We ran MACE-MPA-0+D3(BJ) (machine-learned potential) on monoclinic zinc pyroarsenate in C2/m, #12 and found that its cell volume per atom is 12.2 Å³/atom. In experiments on Zn2As2O7 (C2/c), the volume is 12.13 Å³/atom (240 K, diffraction).

We ran SevenNet-l3i5 (machine-learned potential) on tetragonal chromium mononitride in I4/mmm, #139 (+0.5% biaxial strain in the (001) plane) and found that its cell volume per atom is 9.0 Å³/atom. In the lab, unstrained CrN (Fm-3m) shows a volume of 8.92 Å³/atom (diffraction).

When trigonal In2GaAlN4 in P3m1, #156 (P3m1 order with 10% unlike pairs) is calculated with PET-OMAD-S (machine-learned potential), the cell volume per atom is 13.2 Å³/atom.

When rhombohedral ordered Zr0.5Ti0.5N in R-3m, #166 is calculated with LDA, the cell volume per atom is 10.3 Å³/atom.